When IrCo in R-3m (-1.2% uniaxial strain along [0001]) is calculated with DFT-PBEsol, the lattice constant a is 2.638 Å, the lattice constant c is 12.31 Å, the density is 16.86 g/cm³, the mean distance to the nearest neighbour is 2.555 Å, the shortest distance from Ir to its first shell of neighbours is 2.555 Å and the longest distance from Ir to its first shell of neighbours is 2.638 Å.
We ran DFT-r2SCAN on Ag2SnSi in Pmn21, orthorhombic (constrained to the Pt2SnSi lattice) and found that its mean distance to the nearest neighbour is 2.594 Å and its mean distance from the Ag site to its 9 nearest neighbours is 2.724 Å.
We ran GLLB-SC on an atomically thin sheet of SnSb2Te4 (in-plane strain: +0.75%, biaxial) (remark: doubtful) and found that its hole mass (harmonic mean over directions) is 0.186 m_e.
Measurements on AlN (P63mc) find a volume of 10.43 Å³/atom (diffraction). When rock-salt AlN is calculated with DFT-r2SCAN, the volume is 8 Å³/atom.
When CaNb2O6 in P42/mnm, tetragonal (-2.4% isotropic strain within the (001) plane) is calculated with PET-OMAD-S (machine-learned potential), the energy relative to the unstrained cell is 13.94 meV/atom and the mean in-plane stress, positive in tension is -7.683 GPa.
When HgMg2S3 in P63mc, hexagonal is calculated with DFT-PBE, the hole mass (harmonic mean over directions) is 0.508 m_e.
When Cs2AuBiI6 in P4/mmm, tetragonal is calculated with DFT-PBEsol (remark: doubtful), the density of states within about 0.2 eV of the Fermi level is 0.164 states/eV per atom.
As measured, unstrained AuCd (Pm-3m) has a volume of 18.30 Å³/atom (diffraction). We ran PET-MAD-S 1.6 (machine-learned potential) on B2 AuCd (+1.6% isotropic strain within the (001) plane) and found that its volume is 19 Å³/atom.
When HfTi2VO8 in Cmmm, orthorhombic is calculated with DFT (LDA), the net magnetic moment is 0.1 μB/atom.
We ran DFT-PBEsol on LiNaTa2O6 in R3 and found that its formation energy is -2.7 eV/atom.
We ran revPBE on TiWO4 in Cmmm and found that its density of states within about 0.2 eV of the Fermi level is 0.625 states/eV per atom.
In experiments on unstrained MnTe (Fm-3m), the volume is 26.73 Å³/atom (diffraction). When MnTe in P63/mmc, hexagonal (-1.2% isotropic strain within the (0001) plane) is calculated with DFT-PBE (remark: doubtful: it relaxed to a cell whose proportions differ from the given one's by over 8%), the volume is 24 Å³/atom.